Simulation summary

When NbZrHf2S8 (P3m1, No. 156) (under an applied pressure of 8 GPa) is calculated with optPBE-vdW, the V/N is 19.3 Å³ per atom.

When Cs2CuCl3Br (I4mm) is calculated with WC, the calculated bandgap energy is 0.00 eV.

When orthorhombic-I ZrO2 (Pbca, No. 61) (under biaxial strain of -1.6% in the (001) plane) is calculated with GW (G₀W₀@HSE06), the calculated smallest valence-to-conduction band gap at the same k-point is 5.927 eV. When unstrained ZrO2 (monoclinic, P21/c) is measured, the smallest direct gap is 5.3 eV (electron energy loss spectroscopy).

When Ga2IrBa (P63/mmc, No. 194) is calculated with SevenNet-0 (machine-learned potential), the min. optical phonon freq. at Γ (imag. as negative) is 24.50 cm⁻¹.

When Al2AuPd6 (Fmmm, No. 69) is calculated with MACE-MPA-0 (machine-learned potential), the formation enthalpy is -0.55 eV/atom.

When PtZr3Hf3Sb2 (P-62m, No. 189) (under biaxial strain of +2% in the (0001) plane) is calculated with HSE06, the calculated bandgap energy is 0.00 eV.

When AgNi4 (I4/m, No. 87) is calculated with SOGGA, the net spin moment is 0.44 μB/atom.

We ran PBEsol on ordered Ta2In0.5Ga0.5 (C2/m, No. 12) (under biaxial strain of -1% in the (001) plane) and found that its density of states N(E) averaged over approximately EF ± 0.2 eV is 0.810 states/eV per atom, its strain energy is 2.673 meV atom⁻¹ and its average of the two in-plane principal stresses (tension taken as positive) is -2.320 GPa.